Computed values

[PET-OMAD-S (machine-learned potential)] AgCuAl₂ intermetallic (P2/m) (remark: without LO-TO splitting): highest Γ-point phonon frequency = 365 cm-1
[PET-OMAD-S (machine-learned potential)] lithium palladium antimonide Li₂PdSb (F4̄3m): average volume per atom = 15.6 Å3/atom
[PBE] B2 LuAg: computed VBM–CBM gap = 0.00 eV [measured: band gap = 0 eV (B2 (CsCl type), a metal, no gap)]
[PBE] zinc telluride ZnTe (F4̄3m), +1.6% biaxial strain parallel to (001), zero out-of-plane strain: computed VBM–CBM gap = 1.15 eV [measured: unstrained ZnTe (sphalerite, F-43m): band gap = 2.2 eV]
[r2SCAN] sodium germanide NaGe₃ (Pm3̄m) (remark: doubtful): density of electronic states g(E) within roughly 0.2 eV on either side of the Fermi level = 0.370 states/eV per atom, ⟨v_F⟩ = 7.694 10⁵ m/s
[r2SCAN] body-centered cubic V, under an applied pressure of 16 GPa (remark: doubtful): bulk resistivity at room temperature = 23.2 μΩ cm [measured: V (Im-3m) at ambient pressure: resistivity = 19.9 μΩ cm (295 K, residual resistivity subtracted)]
[HSE06] rock-salt RbI, under an applied pressure of 1 GPa: computed VBM–CBM gap = 5.20 eV [measured: RbI (rocksalt, Fm-3m) at ambient pressure: band gap = 6.1 eV]
[PBEsol] beryllium telluride BeTe (F4̄3m), under an applied pressure of 4 GPa: static k value = 8.5
[PBEsol] NaNO2 (Imm2), +2.25% shear strain between [010] and [100]: polycrystalline longitudinal sound velocity = 4.403 km s⁻¹, transverse acoustic velocity v_T in polycrystalline form = 2.309 km s⁻¹, Θ_D (elastic) = 325.1 K [measured: unstrained NaNO2 (Imm2): Debye temperature = 302 K (single crystal, calorimetric, specific heat below about 4 K)]
[PBE] half-Heusler ZrNiGe (F4̄3m): lowest optical-branch frequency at the BZ center (negative for an imaginary mode) = 208.1 cm-1
[EAM (force field)] θ-Al₂Cu (I4/mcm), under an applied pressure of 1.5 GPa: average volume per atom = 14.6 Å3/atom [measured: Al2Cu (I4/mcm) at ambient pressure: volume = 14.96 Å³/atom (diffraction)]
[BLYP] B2 CoAl (Pm3̄m), under uniaxial strain of +2.25% in the [110] direction: average volume per atom = 12.1 Å3/atom
[PET-OMAD-S (machine-learned potential)] YScP₂O₈ (I4̄m2): transverse acoustic velocity v_T in polycrystalline form = 4.204 km s⁻¹, Θ_D (elastic) = 624.1 K
[PET-OMAD-S (machine-learned potential)] pyrite-type NiAs2 (Pa-3) (remark: without LO-TO splitting): highest Γ-point phonon frequency = 273 cm-1
[GW (G₀W₀@PBE)] NaCl-type NaBr: computed E_g (direct) = 6.646 eV [measured: band gap = 7.7 eV (single crystal)]
[optB88-vdW] sphalerite-type CdTe: average volume per atom = 36.8 Å3/atom [measured: volume = 34.01 Å³/atom (diffraction)]